Simulation summary

Calculations on NiV<sub>3</sub>O<sub>8</sub> (P1) with r2SCAN+U yield a bulk modulus B of 149 GPa.
With PET-MAD, we obtain for V<sub>3</sub>AsN (130) (Cmcm) an adsorption energy of intact NH<sub>3</sub> from a machine-learned potential, with geometries optimized by the same potential of -1.06 eV.
With the study of adsorption in HSE06 (starting from r2SCAN's structures), we obtain for Pt<sub>3</sub>Tl<sub>2</sub> (0001) (P6<sub>3</sub>/mmc) an E<sub>ads</sub>(H) from HSE06 of -0.92 eV, a CO adsorption energy (HSE06) of -2.05 eV and a HSE06 adsorption energy difference E<sub>ads</sub>(H) − E<sub>ads</sub>(CO) of 1.13 eV.
Calculations on ScHf<sub>3</sub>Si<sub>4</sub> (Pm) with r2SCAN meta-GGA yield a mean atomic volume of 17 Å³ per atom.
Calculations on Lu<sub>3</sub>InO (Pm-3m) with r2SCAN meta-GGA yield a ΔH<sub>f</sub> of -1.4 eV/atom.
With r2SCAN meta-GGA, we obtain for Y<sub>4</sub>Ga<sub>2</sub>O<sub>9</sub> (P2<sub>1</sub>/c) a mean atomic volume of 14 Å³ per atom.
With r2SCAN meta-GGA, we obtain for Fe<sub>11</sub>Ru<sub>5</sub> (101) (P4/mmm) a surface energy per unit area of 2.6 J m⁻².
Calculations on Fe<sub>6</sub>AlSi (P4/mmm) with r2SCAN meta-GGA yield a ΔH<sub>f</sub> of -0.2 eV/atom.
Calculations on YNi9Zn2 (P4/mbm) with r2SCAN meta-GGA yield a bulk modulus B of 164 GPa.
With r2SCAN meta-GGA, we obtain for ordered Hf<sub>0.5</sub>Ti<sub>0.5</sub>N (R-3m) a surface energy γ of the lowest-energy face in its most stable termination at the nitrogen-rich limit of 1.57 J m⁻² and an electron work function for the energetically most favorable surface orientation and termination in the nitrogen-rich limit of 2.35 eV.
Calculations on perovskite-type YRh<sub>3</sub>B (Pm-3m) with r2SCAN meta-GGA yield a mean atomic volume of 15 Å³ per atom. As measured, YRh3B (Pm-3m) has a volume of 14.44 Å³/atom (diffraction).
Calculations on Ba<sub>3</sub>NiO<sub>4</sub> (R-3) with r2SCAN+U yield a mean atomic volume of 19 Å³ per atom.